Simulation summary

rigid-ion Morse (force field) gives ordered Ba0.5Sr0.5ZrO3 (Amm2, orthorhombic) (remark: doubtful) an energy relative to the Pmm2 ordering of 0.293 meV per atom.
DFT (PBEsol) gives GaSc2InN4 (P4/mmm) a bulk modulus B of 200 GPa.
DFT (PBE) predicts that rhombohedral LaAlO3 (R-3c) (+1.6% biaxial strain in the (0001) plane) has a strain energy Es of 6.793 meV per atom and a direction-averaged in-plane stress σip (positive for tension) of 6.271 GPa.
DFT-LDA gives 2H-WSSe (P63mc, hexagonal) a calculated band-gap energy of 0.74 eV. In the lab, WSSe (P3m1) shows an optical gap of 1.89 eV (film, 1 layer, 4 K, reflectance contrast and photoluminescence).
DFT-LDA gives monoclinic H2CdO2 (uniaxial [100] strain of +2%) a strain energy Es of 0.373 meV per atom and an axial stress under uniaxial loading (tensile positive) of 0.769 GPa.
DFT (PBEsol) predicts that AlCoPtNi (Pmmm, orthorhombic) (uniaxial [001] strain of +2%) has a lattice parameter a of 3.579 angstrom, a cell length b of 3.653 angstrom, a unit-cell parameter c of 3.778 angstrom, a calculated density of 11.42 g/cc, a mean nearest-neighbour distance of 2.557 angstrom and a distance from aluminum to the closest atom in its first coordination shell of 2.557 angstrom.
r2SCAN meta-GGA gives ordered Hf0.25Zr0.75Se2 (I-42m, tetragonal) a ΔEf of -1.28 eV per atom.
HSE06@PBE gives zinc-blende GaP (F-43m) (-3% biaxial strain in the (001) plane) a calculated band-gap energy of 1.98 eV. Experiment gives GaP (F-43m) a band gap of 2.24 eV (p-type).
TPSS predicts that ordered Mg0.25Zn0.75O (I-42m, tetragonal) has a direction-averaged hole mass mh (harmonic mean) of 0.625 m_e.
SevenNet-0 (machine-learned potential) predicts that 8H-ZnS (P63mc) (+0.75% uniaxial strain along [0001]) has an atomic volume of 20.3 Å³/atom. Experiment gives unstrained ZnS (8-layer polytype, P63mc) a volume of 19.71 Å³/atom (diffraction).
LAK gives HfAlC2 (R-3m, rhombohedral) (biaxially strained by +1% in the (0001) plane) a near-Fermi-level density of states (DOS, window half-width ≈ 0.2 eV) of 0.506 states/eV per atom, a Fermi velocity averaged over the Fermi surface of 4.676 10⁵ m/s, a strain energy Es of 2.873 meV per atom and a direction-averaged in-plane stress σip (positive for tension) of 4.301 GPa.
r2SCAN meta-GGA predicts that ordered Ta0.5Nb0.5P (P3m1, trigonal) has a calculated band-gap energy of 0.00 eV.
DFT (PBEsol) gives Ti3AlC2 (P63/mmc) a calculated density of 4.326 g/cc, a mean nearest-neighbour distance of 2.218 angstrom, a lattice parameter a of 3.053 angstrom, a unit-cell parameter c of 18.50 angstrom and an average first-shell bond length around the Ti site of 2.121 angstrom. Measurements on Ti3AlC2 (P63/mmc) find a density of 4.25 g/cm³ (hexagonal) and a = 3.07, c = 18.58 Å (polycrystal).
HSE06@PBE predicts that LiAlO2 (R3m) has a calculated direct band gap of 7.062 eV.
MACE-MPA-0 (machine-learned potential) predicts that HfCo4Al8 (I4/mmm) (+4.5% biaxial strain in the (110) plane) has an atomic volume of 14.7 Å³/atom.
r2SCAN meta-GGA gives Ba3ZrTi2O9 (P4mm) a calculated direct band gap of 2.358 eV.
TPSS gives WMoRuCo (Pmmm, orthorhombic) (using the NbMoRuCo cell parameters) a net magnetization of 0.00 μ_B/atom.
DFT (PBE) gives CdNb2Se6 (P42/mnm, tetragonal) (using the ZnNb2Se6 cell parameters) a calculated band-gap energy of 0.00 eV.
PET-MAD-S 1.6 (machine-learned potential) predicts that ordered Hf0.5Zr0.5 (P-6m2, hexagonal) (biaxially strained by +1% in the (0001) plane) has a lowest Γ-point phonon frequency excluding acoustic modes (imaginary reported as negative) of 90.77 cm⁻¹.
DFT (PBEsol) predicts that HfWAlC (P-6m2, hexagonal) (at 2 GPa) has a dilatation ΔV/V of -1.060 %.
PW91 gives TiTaGe2 (Cmmm, orthorhombic) (remark: doubtful: it includes the strain energy of another functional's geometry) a ΔEf of -0.26 eV per atom.
r2SCAN meta-GGA gives ordered CaSe0.5Te0.5 (P-6m2, hexagonal) an atomic volume of 29.7 Å³/atom.
B3LYP gives Mg2Cd2ZnHgTe6 (C2, monoclinic) (biaxially strained by +1% in the (100) plane) a calculated band-gap energy of 1.90 eV.
DFT (PBEsol) predicts that La2PdPtSi4 (Amm2) has an atomic volume of 19.5 Å³/atom.